formula & space group & case & theory & remark & result & observed \\
\hline
double perovskite Ba$_{2}$ScNbO$_{6}$ & - & La incorporated on the Ba sublattice (LaBa), sublattice concentration 1/6 & DFT (LDA) & - & lattice constant a 8.118 Å; mean dopant–neighbour distance over the 12 closest atoms 2.804 Å; relative change in volume per atom -1.033 % & - \\
ordered Si$_{0.125}$Ge$_{0.875}$ & Cmm2 & -1% biaxial strain in the (110) plane & DFT (PBE) & - & computed energy gap between occupied and unoccupied states 0.116 eV & - \\
CaFe2P2 & I4/mmm & (100) surface, 7.6 Å film & DFT (PBEsol) & - & average nearest-neighbor distance ⟨d$_{NN}$⟩ 2.309 Å; height difference between the highest and lowest nuclei in the film 5.804 Å; smallest interatomic separation 2.128 Å & - \\
tetragonal AgInS$_{2}$ & - & (110) slab, t$_{film}$ = 6.2 Å & HSE06@PBE & - & computed energy band gap 2.52 eV & bulk AgInS2 (chalcopyrite, I-42d): band gap 1.87 eV (300 K) \\
InGaSeTe & P3m1 & two-dimensional (2D) nanosheet, 1 ML & HSE06@PBE & - & computed energy band gap 2.38 eV & - \\
BiSbSTe$_{2}$ & R3m & two-dimensional (2D) nanosheet, 2 layers thick & DFT (LDA) & doubtful & EA 4.71 eV & - \\
Au3In & Pmmn & - & DFT (LDA) & - & lattice constant a 4.678 Å; lattice constant b 5.871 Å; unit cell dimension c 5.114 Å; D$_{calc}$ 16.69 g/cm³; average nearest-neighbor distance ⟨d$_{NN}$⟩ 2.884 Å; smallest interatomic separation 2.881 Å & a = 4.746, b = 5.864, c = 5.168 Å (diffraction, on the paper's own axes) \\
Pd-Ni compound PdNi & C2/m & neutral Pd antisite on the Ni site (PdNi) (next to 5 Ni and 7 Pd), 24-atom simulation cell, Ni-rich chemical potentials & DFT (PBEsol) & - & formation energy -0.01 eV & - \\
wurtzite MgTe & P6$_{3}$mc & (10$\bar{1}$0) slab, t$_{film}$ = 4.0 Å & DFT (LDA) & - & EA 3.29 eV & - \\
molybdenum nitride MoN & P6$_{3}$/mmc & (10$\bar{1}$0) slab, t$_{film}$ = 9.8 Å & DFT (PBEsol) & - & average nearest-neighbor distance ⟨d$_{NN}$⟩ 2.109 Å; height difference between the highest and lowest nuclei in the film 8.727 Å; smallest interatomic separation 2.076 Å & - \\
Ga$_{4}$Al$_{2}$N$_{5}$P & P3m1 & neutral missing Ga atom (VGa) (site 2 of 4), 36-atom simulation cell, with respect to the elemental phases & DFT (LDA) & doubtful: it includes the strain energy of another functional's geometry & formation energy 4.52 eV & - \\
Ti$_{2}$N$_{2}$O & Cmc2$_{1}$ & - & DFT (PBEsol) & - & mean atomic volume 16.3 Å^3/atom & - \\
B1 PbTe & - & (001) slab, t$_{film}$ = 9.7 Å & SCAN & - & E$_{vac}$ − E$_{VBM}$ 4.57 eV & PbTe (Fm-3m): ionisation energy 5 eV (sum of gap and electron affinity) \\
Ti-Ta-Al compound TiTaAl$_{4}$ & P2/m & - & PET-OMat-S (machine-learned potential) & - & lowest Γ-point phonon frequency excluding acoustic modes (imaginary reported as negative) 113.1 cm^-1 & - \\
titanium vanadium oxide TiVO$_{4}$ & Cmmm & (100) slab, t$_{film}$ = 12.9 Å & DFT (PBE) & - & average DOS within approximately ±0.2 eV of the Fermi level 0.278 states/eV per atom; spin polarization ratio near the Fermi energy 99.57 %; maximum atom-resolved spin moment 0.937 μB & - \\
iridium platinum silicide IrPtSi$_{2}$ & - & slab model of the (100) surface, approximately 7 Å thick, indexed in the ordered unit cell, with Ni on the outermost Ir sites & optB88-vdW & - & work function Φ 5.01 eV & - \\
Zr3C2N & P6322 & (10-10) surface, 9.7 Å film & DFT (LDA) & - & average DOS within approximately ±0.2 eV of the Fermi level 0.433 states/eV per atom & - \\
Hf$_{3}$Se$_{5}$Te & Cm & two-dimensional (2D) nanosheet, 1 ML & PBE+D3(BJ) & - & average nearest-neighbor distance ⟨d$_{NN}$⟩ 2.688 Å; vertical distance between the top and bottom atoms 3.479 Å; lattice constant a 3.759 Å; lattice constant b 19.54 Å & - \\
Sn2BiSb3Te8 & Cm & sheet, 2 layers & rev-vdW-DF2 & - & E$_{vac}$ − E$_{VBM}$ 4.91 eV & - \\
β-Co & - & neutral vacancy (VCo), 27-atom simulation cell, with respect to the elemental phases & DFT (PBEsol) & - & formation energy 2.06 eV & Co (fcc, Fm-3m): vacancy formation energy 1.25 eV (polycrystal, 833 to 1333 K, inferred from quenched-in internal friction, attribution to single vacancies uncertain, quenching) \\
fluorite-type CoSi$_{2}$ & - & (111) slab, t$_{film}$ = 12.3 Å & RPBE & doubtful: it includes the strain energy of another functional's geometry & E$_{surf}$ 1.34 J m-2 & - \\
iron cobalt nickel boride Fe$_{2}$CoNiB$_{4}$ & Pm & - & DFT (r2SCAN) & doubtful & average DOS within approximately ±0.4 eV of the Fermi level 0.456 states/eV per atom; spin polarization ratio near the Fermi energy -13.20 %; maximum atom-resolved spin moment 1.748 μB & - \\
ThOSe & P4/nmm & - & PBE0 & - & computed widest DOS gap near the Fermi level E$_{F}$ 2.353 eV; computed energy gap between occupied and unoccupied states 2.353 eV & band gap 1.65 eV (single crystal, single-crystal optical absorption) \\
Sc2OSSe(11-20) & P63mc, #186 & 3.6 Å thin film & DFT (LDA) & - & E$_{vac}$ − E$_{VBM}$ 6.05 eV & - \\